First-principles data

Crystal  Space group  System  expt.  Method  Remark  Result
hexagonal LuCr6Si6  P6/mmm, No. 191  -  -  DFT-PBE  -  length of lattice vector a 4.963 angstrom; unit-cell parameter c 8.077 angstrom
orthorhombic InGaAl2PAs3  Amm2, No. 38  -  -  DFT-PBEsol  -  length of lattice vector a 4.047 angstrom; cell length b 8.110 angstrom; unit-cell parameter c 11.43 angstrom; mass density 4.377 g/cm3; average nearest-neighbor distance 2.456 angstrom
Ba2SmCu3O7  Pmmm  -  a = 3.85, b = 3.906, c = 11.734 Å (diffraction, on the paper's own axes)  DFT-PBEsol  -  length of lattice vector a 3.803 angstrom; cell length b 3.875 angstrom; unit-cell parameter c 11.53 angstrom; mass density 7.110 g/cm3; average nearest-neighbor distance 2.073 angstrom; shortest Ba–neighbor distance in the first coordination shell 2.723 angstrom
monoclinic Au2AgSn  C2/m, No. 12  under 0.5 GPa  -  DFT-PBEsol  -  length of lattice vector a 5.087 angstrom; cell length b 5.087 angstrom; unit-cell parameter c 5.748 angstrom; mass density 13.85 g/cm3; average nearest-neighbor distance 2.827 angstrom; mean Ag-site bond distance (CN = 8) 2.892 angstrom
trigonal BaMg2Bi2  P-3m1, No. 164  -1.5% (0001) biaxial strain  unstrained BaMg2Bi2 (Al2CaSi2 type, P-3m1): a = 4.86, c = 8.22 Å (X-ray diffraction), density 5.95 g/cm³ (X-ray density)  DFT-PBE  -  length of lattice vector a 4.845 angstrom; unit-cell parameter c 8.408 angstrom; mass density 5.866 g/cm3; average nearest-neighbor distance 3.082 angstrom; shortest Ba–neighbor distance in the first coordination shell 3.577 angstrom; maximum distance from Ba to its first-shell neighbors 3.577 angstrom
monoclinic Hf3ZrSe8  C2/m, No. 12  -  -  PBE+D3(BJ)  -  length of lattice vector a 25.11 angstrom; cell length b 3.724 angstrom; unit-cell parameter c 6.437 angstrom; mass density 7.183 g/cm3; average nearest-neighbor distance 2.667 angstrom; conventional unit-cell parameter β 104.8 °
Li2InSb  P4/mmm  +1.6% biaxial strain in the (001) plane  -  DFT-PBEsol  -  length of lattice vector a 3.417 angstrom
Ti2CS2  I4/mmm  -  -  r2SCAN+rVV10  -  length of lattice vector a 4.050 angstrom; unit-cell parameter c 10.80 angstrom; mass density 3.223 g/cm3; average nearest-neighbor distance 2.231 angstrom
trigonal TaSi2C3  P3m1, No. 156  +3% [0001] uniaxial strain  -  DFT-PBEsol  -  length of lattice vector a 3.141 angstrom; unit-cell parameter c 8.287 angstrom; mass density 6.405 g/cm3; average nearest-neighbor distance 1.940 angstrom; shortest Si–neighbor distance in the first coordination shell 1.908 angstrom; maximum distance from Si to its first-shell neighbors 1.981 angstrom
monoclinic Ba2HgZnO4  P2, No. 3  +4.5% (100) biaxial strain  -  DFT-PBE  -  length of lattice vector a 6.931 angstrom; cell length b 6.309 angstrom; unit-cell parameter c 10.95 angstrom; mass density 6.293 g/cm3; average nearest-neighbor distance 2.184 angstrom; shortest Ba–neighbor distance in the first coordination shell 2.626 angstrom
Sn2Ge5Si  Pm  +1.5% uniaxial strain along [100]  -  DFT-PBEsol  -  length of lattice vector a 7.286 angstrom; cell length b 4.115 angstrom; unit-cell parameter c 13.55 angstrom; mass density 5.138 g/cm3; average nearest-neighbor distance 2.499 angstrom; shortest Ge–neighbor distance in the first coordination shell 2.442 angstrom
FeB-type titanium monosilicide  -  under 6 GPa  TiSi (FeB type, Pnma) at ambient pressure: density 4.34 g/cm³; TiSi (Pnma): a = 6.55, b = 3.64, c = 4.99 Å (published cell of synthetic TiSi, on the paper's own axes)  DFT-PBE  -  length of lattice vector a 6.428 angstrom; cell length b 3.608 angstrom; unit-cell parameter c 4.950 angstrom; mass density 4.395 g/cm3; average nearest-neighbor distance 2.458 angstrom; shortest Si–neighbor distance in the first coordination shell 2.379 angstrom
trigonal VPtS2Se2  P-3m1, No. 164  -0.8% (0001) biaxial strain  -  PBE+D3(BJ)  -  length of lattice vector a 3.486 angstrom; unit-cell parameter c 21.25 angstrom; mass density 6.951 g/cm3; average nearest-neighbor distance 2.434 angstrom; shortest V–neighbor distance in the first coordination shell 2.406 angstrom; maximum distance from V to its first-shell neighbors 2.508 angstrom
rhombohedral YAlO3 (yttrium monoaluminate)  R-3c, No. 167  -  YAlO3 (perovskite, Pnma): density 5.37 g/cm³ (single crystal)  DFT-PBE  -  length of lattice vector a 5.297 angstrom; unit-cell parameter c 12.74 angstrom; mass density 5.276 g/cm3; average nearest-neighbor distance 1.973 angstrom
monoclinic ZrWMo2N4  P2/m, No. 10  -  -  DFT-r2SCAN  -  length of lattice vector a 4.999 angstrom; cell length b 2.925 angstrom; unit-cell parameter c 5.775 angstrom; mass density 10.29 g/cm3; average nearest-neighbor distance 2.183 angstrom; conventional unit-cell parameter β 90.14 °
monoclinic Rb6ClBr5  C2/m, No. 12  +1% (100) biaxial strain  -  DFT-r2SCAN  -  length of lattice vector a 11.53 angstrom; cell length b 8.279 angstrom; unit-cell parameter c 9.246 angstrom; mass density 3.759 g/cm3; average nearest-neighbor distance 3.537 angstrom; shortest Rb–neighbor distance in the first coordination shell 3.533 angstrom
orthorhombic MgSiV2O8  Amm2, No. 38  -  -  DFT-PBE  -  length of lattice vector a 5.999 angstrom; cell length b 5.539 angstrom; unit-cell parameter c 8.271 angstrom; mass density 3.411 g/cm3; average nearest-neighbor distance 1.724 angstrom
monoclinic VNbO4  P21, No. 4  treated as non-magnetic  -  DFT-PBE  -  length of lattice vector a 5.569 angstrom; cell length b 4.776 angstrom; unit-cell parameter c 5.574 angstrom; mass density 5.241 g/cm3; average nearest-neighbor distance 1.974 angstrom
rhombohedral B2NAs  R3m, No. 160  -  -  DFT-PBE  -  length of lattice vector a 3.033 angstrom; unit-cell parameter c 14.96 angstrom; mass density 4.620 g/cm3; average nearest-neighbor distance 1.726 angstrom
monoclinic HfPtS4  P2/m, No. 10  +1.2% (100) biaxial strain  -  rev-vdW-DF2  -  length of lattice vector a 5.676 angstrom; cell length b 3.651 angstrom; unit-cell parameter c 5.981 angstrom; mass density 6.727 g/cm3; average nearest-neighbor distance 2.458 angstrom; shortest Pt–neighbor distance in the first coordination shell 2.433 angstrom
CrNbTe4  -  sheet  -  DFT-PBE  -  length of lattice vector a 3.700 angstrom; cell length b 6.349 angstrom; average nearest-neighbor distance 2.733 angstrom; height difference Δz between the highest and lowest atoms 3.586 angstrom; shortest Cr–neighbor distance in the first coordination shell 2.720 angstrom; maximum distance from Cr to its first-shell neighbors 2.722 angstrom
defect chalcopyrite CdIn2Te4  I-4  -  a = 6.205, c = 12.4 Å (thiogallate), density 5.9 g/cm³ (defect chalcopyrite)  DFT-PBEsol  -  length of lattice vector a 6.236 angstrom; unit-cell parameter c 12.42 angstrom; mass density 5.861 g/cm3; average nearest-neighbor distance 2.809 angstrom
rhombohedral TiWN2  R-3m, No. 166  under 1.5 GPa  -  DFT-PBEsol  -  length of lattice vector a 2.974 angstrom; unit-cell parameter c 14.99 angstrom; mass density 11.27 g/cm3; average nearest-neighbor distance 2.107 angstrom; shortest Ti–neighbor distance in the first coordination shell 2.090 angstrom; maximum distance from Ti to its first-shell neighbors 2.090 angstrom
orthorhombic Li2GdIn4  Pnma, No. 62  -  -  PBE+U  -  length of lattice vector a 18.90 angstrom; cell length b 4.726 angstrom; unit-cell parameter c 7.098 angstrom
trigonal CuAlTe2 (copper aluminium ditelluride)  P3m1, No. 156  -0.5% (0001) biaxial strain  unstrained CuAlTe2 (chalcopyrite, I-42d): density 5.5 g/cm³  DFT-PBEsol  -  length of lattice vector a 4.215 angstrom; unit-cell parameter c 6.984 angstrom; mass density 5.343 g/cm3; average nearest-neighbor distance 2.545 angstrom; shortest Te–neighbor distance in the first coordination shell 2.511 angstrom; maximum distance from Te to its first-shell neighbors 2.717 angstrom
NbWReS6  -  isolated sheet  -  DFT-r2SCAN  -  length of lattice vector a 3.203 angstrom; cell length b 16.64 angstrom; average nearest-neighbor distance 2.404 angstrom; height difference Δz between the highest and lowest atoms 3.186 angstrom; shortest S–neighbor distance in the first coordination shell 2.379 angstrom; maximum distance from S to its first-shell neighbors 2.454 angstrom
TaRuN2  P-6  -  -  DFT-PBE  -  length of lattice vector a 5.169 angstrom; unit-cell parameter c 5.770 angstrom; mass density 11.57 g/cm3; average nearest-neighbor distance 2.042 angstrom; shortest Ta–neighbor distance in the first coordination shell 2.149 angstrom; maximum distance from Ta to its first-shell neighbors 2.174 angstrom
monoclinic Ga5As3Sb2  Cm, No. 8  -2.4% (001) biaxial strain  -  DFT-PBEsol  -  length of lattice vector a 13.37 angstrom; cell length b 4.040 angstrom; unit-cell parameter c 10.13 angstrom; mass density 5.614 g/cm3; average nearest-neighbor distance 2.463 angstrom; shortest Sb–neighbor distance in the first coordination shell 2.580 angstrom
trigonal GaAl2  P-3m1, No. 164  -  -  DFT-PBEsol  -  length of lattice vector a 2.864 angstrom; unit-cell parameter c 7.036 angstrom; mass density 4.109 g/cm3; average nearest-neighbor distance 2.852 angstrom; shortest Ga–neighbor distance in the first coordination shell 2.864 angstrom; maximum distance from Ga to its first-shell neighbors 2.882 angstrom
trigonal HgZn3Se2Te2  P3m1, No. 156  -  -  DFT-PBE  -  length of lattice vector a 4.282 angstrom; unit-cell parameter c 14.22 angstrom; mass density 5.959 g/cm3; average nearest-neighbor distance 2.594 angstrom; shortest Te–neighbor distance in the first coordination shell 2.646 angstrom; maximum distance from Te to its first-shell neighbors 2.803 angstrom
tetragonal Mn3Co3Ni2  P4mm, No. 99  -  -  DFT-PBEsol  doubtful  length of lattice vector a 3.459 angstrom; unit-cell parameter c 6.969 angstrom; mass density 9.140 g/cm3; average nearest-neighbor distance 2.434 angstrom
trigonal Cs2AuMnCl6  P-3m1, No. 164  under 2 GPa  -  DFT-PBE  -  length of lattice vector a 7.102 angstrom; unit-cell parameter c 6.180 angstrom; mass density 4.493 g/cm3; average nearest-neighbor distance 2.710 angstrom; shortest Au–neighbor distance in the first coordination shell 2.654 angstrom; maximum distance from Au to its first-shell neighbors 2.654 angstrom